C16H12N8S2 (P-1): theory against experiment

Volume: calculated: HSE06+D3 10.5 Å³/atom; r²SCAN+D3(BJ)-ATM 10.29 Å³/atom; MACE-MPA-0+D3(BJ) (machine-learned potential) 10.99 Å³/atom; r²SCAN+D3(BJ) 10.14 Å³/atom; rVV10 10.18 Å³/atom; r²SCAN+rVV10 10.07 Å³/atom | measured: 10.72 Å³/atom (153 K, diffraction)